Measurements on InKSe2 (C2/c) find a volume of 31.17 Å³/atom (diffraction). At the r²SCAN+rVV10 level, tetragonal InKSe2 in I4/mcm, No. 140 shows a cell volume per atom of 27.9 Å3/atom. According to DFT (r2SCAN), orthorhombic Sn2MnY in Pbam, No. 55 has a cell volume per atom of 23.2 Å3/atom. At the DFT (r2SCAN) level, cubic GaCo6Sc12 in Im-3, No. 204 shows a cell volume per atom of 18.7 Å3/atom. At the DFT (r2SCAN) level, cubic Be4PdMg in F-43m, No. 216 shows a cell volume per atom of 10.3 Å3/atom.